Simulation summary

Fe2AlB2 (P4/mbm, no. 127) | r2SCAN | volume 9 Å³ per atom; vs expt.: Fe2AlB2 (Cmmm): volume = 9.28 Å³/atom (diffraction)
VO(AsO4) (P21/c, no. 14) | r2SCAN+rVV10 | volume 13 Å³ per atom
CuAu2TaTe4 (I222) | r2SCAN+rVV10 | volume 28 Å³ per atom
LiMg2RhF8 (P-421m, no. 113) | r2SCAN | volume 11 Å³ per atom
NaZr6Co2Ni2As7 (P-6m2, no. 187) | r2SCAN | volume 19 Å³ per atom
InTh5Te4 (P2/m, no. 10), NSP calculation | r2SCAN+rVV10 | volume 29 Å³ per atom
Zr6GeSi (P-4, no. 81) | r2SCAN | volume 21 Å³ per atom
Mn2ZnB2 (Cmmm, no. 65) | r2SCAN | volume 10 Å³ per atom
Li3Cu(C6H4O3N)4·4H2O (P1) | r2SCAN+D4 | volume 10 Å³ per atom
La5B4N9 (Pbcm, no. 57) | r2SCAN | volume 13 Å³ per atom
Rb4Co2W2N7 (P-1) | r2SCAN | volume 19 Å³ per atom
VRh (P4/mmm, no. 123) | r2SCAN | volume 13 Å³ per atom; vs expt.: volume = 13.58 Å³/atom (diffraction)
Lu2W2O9 (Cmc21, no. 36) | r2SCAN | volume 13 Å³ per atom
Hf2B3Bi (P-3m1, no. 164) | r2SCAN | volume 14 Å³ per atom
Rb2Si3O7 (P63/mmc) | r2SCAN | volume 13 Å³ per atom
pyrochlore Y2Pt2O7 | r2SCAN | volume 12 Å³ per atom
RbY21Ni14Si14Cl14 (P-3, no. 147) | r2SCAN+rVV10 | volume 23 Å³ per atom
Al3RhS6 (Fdd2, no. 43) | r2SCAN+D4 | volume 18 Å³ per atom
tetragonal tungsten bronze Ba3Nb5O15 | r2SCAN | volume 14 Å³ per atom
Hg5Cd31Te28Se8 (P-4m2) | r2SCAN+rVV10 | volume 33 Å³ per atom
Ag4PbCd2SnS8 (P-4, no. 81) | r2SCAN+rVV10 | volume 25 Å³ per atom
NiAs-type PtSb | r2SCAN-L | volume 21 Å³ per atom; vs expt.: volume = 20.20 Å³/atom (diffraction)
Zn2TeSe (R3m, no. 160) | r2SCAN | volume 26 Å³ per atom
Na3OF (Pnma) | r2SCAN | volume 14 Å³ per atom
Ti2GaGe3 (Pmma, no. 51) | r2SCAN | volume 16 Å³ per atom
Lu3Mg2GaGe2O12 (I41/a, no. 88) | r2SCAN | volume 11 Å³ per atom
K4W4O13 (P4/mmm, no. 123) | r2SCAN | volume 13 Å³ per atom
LiAgCuMg4In2AlS10 (C2, no. 5) | r2SCAN | volume 22 Å³ per atom
Ru2Ir3Pt2B5 (P3m1, no. 156) | r2SCAN+rVV10 | volume 11 Å³ per atom
SrCuO2 (Cmcm) | r2SCAN+U+rVV10 | volume 14 Å³ per atom
Rb2LiPtF5 (P4/mmm, no. 123) | r2SCAN+rVV10 | volume 15 Å³ per atom
La3ThW6O24 (P1, no. 1) | HSEsol | volume 15 Å³ per atom